## orthorhombic Ni<sub>3</sub>Mo<sub>4</sub> in #65, Ti<sub>Mo</sub> (15-fold site), sublattice concentration 1/16
r²SCAN results
cell parameter a: 4.746 Å
lattice parameter b: 8.196 Å
c-axis length: 4.784 Å
average distance from the impurity site to the 15 nearest atoms: 2.843 Å
per-atom volume change ΔV/V<sub>0</sub>: 0.201 %

## trigonal VHfS<sub>4</sub> in #164
rVV10 results
cell parameter a: 3.515 Å
c-axis length: 22.83 Å

## tin disulfide, Sb<sub>S</sub> in a sheet, sublattice concentration 1/24
r²SCAN results
cell parameter a: 3.681 Å
thickness between the outermost atoms: 3.462 Å
average distance from the impurity site to the 3 nearest atoms: 2.921 Å
change in the in-plane area per atom: 0.662 %

## monoclinic HgCd<sub>3</sub>Se<sub>2</sub>Te<sub>2</sub> in #8, S<sub>Te</sub> (next to 2 Cd and 2 Hg), sublattice concentration 1/8
r²SCAN results
cell parameter a: 16.49 Å
lattice parameter b: 4.462 Å
c-axis length: 7.720 Å
average distance from the impurity site to the 4 nearest atoms: 2.601 Å
per-atom volume change ΔV/V<sub>0</sub>: -1.977 %

## 1T-NbS2 in P-3m1
rVV10 results
cell parameter a: 3.412 Å
c-axis length: 5.929 Å
D<sub>calc</sub>: 4.362 g/cm^3
avg. NN distance r<sub>NN</sub>: 2.505 Å
average distance between Nb and its 6 nearest neighbours: 2.505 Å
observed: NbS2 (P-3m1): a = 3.42, c = 5.938 Å (film, 293 K, synchrotron powder XRD); NbS2 (rhombohedral, R3m): density = 4.4 g/cm³ (298 K)

## BiCrS3 in P-1
r²SCAN+rVV10 results
cell parameter a: 3.684 Å
lattice parameter b: 6.625 Å
c-axis length: 8.976 Å

## trigonal Sn<sub>3</sub>Mg<sub>6</sub>Sr<sub>2</sub> in #157
r²SCAN results
cell parameter a: 8.683 Å
c-axis length: 4.753 Å

## orthorhombic barium uranate in #57, Sr<sub>Ba</sub>, sublattice concentration 1/4
HSE06 results
cell parameter a: 5.692 Å
lattice parameter b: 8.106 Å
c-axis length: 8.202 Å
average distance from the impurity site to the 9 nearest atoms: 2.766 Å
per-atom volume change ΔV/V<sub>0</sub>: -2.184 %

## tetragonal Ti<sub>5</sub>S<sub>4</sub> in #87, Cl<sub>S</sub>, sublattice concentration 1/12
r²SCAN results
cell parameter a: 9.391 Å
c-axis length: 3.352 Å
average distance from the impurity site to the 6 nearest atoms: 2.561 Å
per-atom volume change ΔV/V<sub>0</sub>: -0.192 %

## Ca4Pd3Sb8 in P-4m2, Au substituting for Pd (site 2 of 3), 1 in 6
r²SCAN results
cell parameter a: 4.475 Å
c-axis length: 19.55 Å
average distance from the impurity site to the 4 nearest atoms: 2.765 Å
per-atom volume change ΔV/V<sub>0</sub>: -0.014 %

## monoclinic Ge<sub>2</sub>PtS<sub>2</sub>Te<sub>2</sub> in #12
HSE06+D3 results
cell parameter a: 11.34 Å
lattice parameter b: 3.694 Å
c-axis length: 8.957 Å
D<sub>calc</sub>: 6.551 g/cm^3
avg. NN distance r<sub>NN</sub>: 2.432 Å
conventional-cell β: 117.0 °

## hexagonal Pd<sub>2</sub>Ge in #189
r²SCAN results
cell parameter a: 6.677 Å
c-axis length: 3.514 Å
D<sub>calc</sub>: 10.48 g/cm^3
avg. NN distance r<sub>NN</sub>: 2.528 Å
average distance between Pd and its 4 nearest neighbours: 2.587 Å
observed: a = 6.712, c = 3.408 Å (Fe2P type), density = 10.69 g/cm³ (Fe2P type, X-ray density)

## orthorhombic RhSc<sub>3</sub> in #62, Lu<sub>Sc</sub> (12-fold site), sublattice concentration 1/24
r²SCAN results
cell parameter a: 6.663 Å
lattice parameter b: 8.505 Å
c-axis length: 6.062 Å
average distance from the impurity site to the 2 nearest atoms: 2.715 Å
per-atom volume change ΔV/V<sub>0</sub>: 0.632 %

## tetragonal strontium hafnate, Cu<sub>Hf</sub>, sublattice concentration 1/6
r²SCAN results
cell parameter a: 5.699 Å
c-axis length: 8.155 Å
average distance from the impurity site to the 6 nearest atoms: 1.959 Å
per-atom volume change ΔV/V<sub>0</sub>: -3.175 %

## rhombohedral Zn<sub>4</sub>Mg<sub>3</sub>Se<sub>7</sub> in #160
r²SCAN results
cell parameter a: 4.083 Å
c-axis length: 70.38 Å

## triclinic HfSnSe<sub>3</sub> in #2, Ta<sub>Hf</sub>, sublattice concentration 1/6
rVV10 results
cell parameter a: 3.867 Å
lattice parameter b: 7.494 Å
c-axis length: 9.492 Å
average distance from the impurity site to the 6 nearest atoms: 2.659 Å
per-atom volume change ΔV/V<sub>0</sub>: -1.189 %

## Cs2LiBi in Cmcm, Te substituting for Bi, 1 in 8
r²SCAN results
cell parameter a: 11.88 Å
lattice parameter b: 9.035 Å
c-axis length: 6.835 Å
average distance from the impurity site to the 2 nearest atoms: 2.723 Å
per-atom volume change ΔV/V<sub>0</sub>: -0.520 %

## hexagonal Mo<sub>3</sub>RbS<sub>3</sub> in #176
r²SCAN results
cell parameter a: 9.100 Å
c-axis length: 4.425 Å
observed: a = 8.96 Å

## Hf2N2Se in P63/mmc
HSE06 results
cell parameter a: 3.615 Å
c-axis length: 13.17 Å
D<sub>calc</sub>: 10.34 g/cm^3
avg. NN distance r<sub>NN</sub>: 2.282 Å
minimum interatomic distance: 2.129 Å

## Ti5Al2C2N in R-3m, Nb substituting for Ti (next to 3 C), 1 in 20
r²SCAN results
cell parameter a: 3.046 Å
c-axis length: 48.14 Å
average distance from the impurity site to the 3 nearest atoms: 2.109 Å
per-atom volume change ΔV/V<sub>0</sub>: 0.270 %

## monoclinic In<sub>6</sub>PSb<sub>5</sub> in #12
r²SCAN results
cell parameter a: 14.31 Å
lattice parameter b: 4.184 Å
c-axis length: 12.01 Å
D<sub>calc</sub>: 6.802 g/cm^3
avg. NN distance r<sub>NN</sub>: 2.911 Å
conventional-cell β: 115.5 °

## monoclinic Nb<sub>3</sub>TaZr<sub>2</sub>N<sub>6</sub> in #6, O<sub>N</sub> (next to 3 Nb and 3 Zr), sublattice concentration 1/12
r²SCAN results
cell parameter a: 3.024 Å
lattice parameter b: 5.599 Å
c-axis length: 8.003 Å
average distance from the impurity site to the 6 nearest atoms: 2.281 Å
per-atom volume change ΔV/V<sub>0</sub>: 0.203 %

## 3R-copper aluminum oxide, Ti<sub>Al</sub>, sublattice concentration 1/16
r²SCAN results
cell parameter a: 2.861 Å
c-axis length: 16.95 Å
per-atom volume change ΔV/V<sub>0</sub>: 1.192 %

## orthorhombic Ni<sub>3</sub>Fe<sub>5</sub>B<sub>4</sub> in #38
r²SCAN results
cell parameter a: 7.132 Å
lattice parameter b: 4.249 Å
c-axis length: 7.112 Å